DFT results

| Compound | Space group | System | Functional | Remark | Result | observed |
|---|---|---|---|---|---|---|
| arsenic nitride | C2/m | - | LDA | - | calculated electronic band gap 1.4 eV | - |
| Nb2FePtSn2 | I-42d | +3% isotropic strain within the (100) plane | r2SCAN+rVV10 | - | E_strained − E_unstrained 29.87 meV atom⁻¹; avg. in-plane stress (+ = tension) 8.247 GPa | - |
| Sr2AlAsO6 | Fm-3m | +2% uniaxial strain along [111] | AM05 | - | calculated minimum direct energy gap 1.285 eV | - |
| Hg3As2I2 | C2/m | - | r2SCAN+D3(BJ) | - | lowest Γ-point phonon frequency excluding acoustic modes (imaginary reported as negative) 26.49 cm⁻¹ | - |
| Re3Si4 | I4/mmm | - | HSE06 | without LO-TO splitting | highest phonon wavenumber at q = 0 (without LO–TO splitting) 445 cm⁻¹ | - |
| MoNi5 | P-62m | - | PET-OMat-S (machine-learned potential) | without LO-TO splitting | highest phonon wavenumber at q = 0 (without LO–TO splitting) 287 cm⁻¹ | - |
| V8NiPd2Pt | C2/m | - | PET-OMat-S (machine-learned potential) | - | VRH shear modulus G 60.58 GPa; polycrystalline Young's modulus (Hill) 164.8 GPa; maximum zone-centre vibrational frequency of the computational cell 299.8 cm⁻¹; ΔH_mix relative to V4NiPd (Cmmm) and V4PdPt (Cmmm) 5.511 meV atom⁻¹; Poisson's ratio (Hill) 0.360; speed of sound (longitudinal, polycrystalline) 5.590 km s⁻¹ | - |
| InGa3NAs3 | Pm | +3% isotropic strain within the (010) plane | SevenNet-0 (machine-learned potential) | without LO-TO splitting | highest phonon wavenumber at q = 0 (without LO–TO splitting) 384 cm⁻¹ | - |
| Lu2CrO6 | I-42m | [110], [001] shear strain component = +4.5% | HSE06 | - | calculated minimum direct energy gap 3.830 eV | - |
| NbPd | Pmma | - | HSE06 | - | cell volume per atom 16 Å³ per atom | - |
| Sr2HfS4 | Pbam | +1% uniaxial strain along [010] | QSGW | - | calculated minimum direct energy gap 3.108 eV | - |
| KAg2CuO2 | I4/mmm | - | r2SCAN | - | DOS within ~0.2 eV of E_F 0.067 states/eV per atom | - |
| Ca3GeO | Imma | constrained to the Ca3SiO lattice | CAM-B3LYP | - | calculated electronic band gap 3.0 eV | Ca3GeO (Imma): optical gap 0.8 eV (from a Tauc plot for a direct gap, at room temperature, by diffuse reflectance, on a pressed powder) |
| TiSnPtS6 | R3 | (0001) in-plane biaxial strain of +2.4%, no out-of-plane cell relaxation | r2SCAN+D3(BJ) | doubtful: the cells may differ in a second way, such as a distortion that only some of them made, so their differences needn't come from the stated change | longest center-to-vertex distance in the S coordination polyhedron 2.609 Å | - |
| HfAuGa | P-6m2 | - | PET-OMat-S (machine-learned potential) | doubtful: the cell's symmetry or starting geometry may have kept it from a lower structure | cell volume per atom 18 Å³ per atom | - |
| Li2Ga2Se3Te | C2 | -2% biaxial strain in the (010) plane | DD-r2SCANH+SOC | - | calculated minimum direct energy gap 3.344 eV | - |
| LiMgP | P63mc | - | PET-OMat-S (machine-learned potential) | - | cell volume per atom 18 Å³ per atom | - |
| MgZnSn2O6 | Imm2 | - | LDA | doubtful: it includes the strain energy of another functional's geometry | ΔE_f -1.8 eV/atom | - |
| SrYCuSe3 | Cmcm | - | r2SCAN | - | cell volume per atom 25 Å³ per atom | - |
| SnGeO4 | P-421m | - | HSE06 | - | calculated electronic band gap 3.0 eV | - |
| Ga4GeAs2Se | I-42m | - | PBEsol0 | - | calculated electronic band gap 2.0 eV | - |
| InGa4AlNSb5 | Cm | - | rev-vdW-DF2 | - | DOS within ~0.4 eV of E_F 0.163 states/eV per atom | - |
| Ir4GeSi | P4/mmm | constrained to the Ni4GeSi lattice | HSE06 | without LO-TO splitting | highest phonon wavenumber at q = 0 (without LO–TO splitting) 543 cm⁻¹ | - |
| Ag2CdGeTeSe3 | Cm | - | PBEsol | - | VRH shear modulus G 14.48 GPa; polycrystalline Young's modulus (Hill) 39.66 GPa; maximum zone-centre vibrational frequency of the computational cell 254.6 cm⁻¹; ΔH_mix relative to Ag2CdGeTe4 (I-42m) and Ag2CdGeSe4 (I-42m) 5.677 meV atom⁻¹; Poisson's ratio (Hill) 0.369; speed of sound (longitudinal, polycrystalline) 3.445 km s⁻¹ | - |
| TiTaW2Mo4 | R-3m | - | PBEsol | - | cell volume per atom 16 Å³ per atom | - |
| YMoGe | P4/nmm | on the lattice of YTaGe | r2SCAN | doubtful; without LO-TO splitting | highest phonon wavenumber at q = 0 (without LO–TO splitting) 238 cm⁻¹ | - |
| CdZn3Se2Te2 | Cm | (001) in-plane biaxial strain of +3.6%, no out-of-plane cell relaxation | HSE06 | - | calculated minimum direct energy gap 1.251 eV; E_strained − E_unstrained 23.56 meV atom⁻¹; avg. in-plane stress (+ = tension) 3.529 GPa | - |
| TlInCd2F4Cl2 | I4mm | 1 GPa | HSE06 | - | calculated electronic band gap 2.5 eV | - |
| Rb3YBr6 | R-3 | - | r2SCAN | without LO-TO splitting | highest phonon wavenumber at q = 0 (without LO–TO splitting) 186 cm⁻¹ | - |
| GaGeO3 | P-31m | - | PBEsol | - | extraordinary minus ordinary refractive index 0.064 | - |
| SnSe2O6 | P21/c | - | r2SCAN | - | ΔE_f -1.1 eV/atom | - |
| IrWO5 | I4mm | - | r2SCAN | - | lowest Γ-point phonon frequency excluding acoustic modes (imaginary reported as negative) -283.3 cm⁻¹ | - |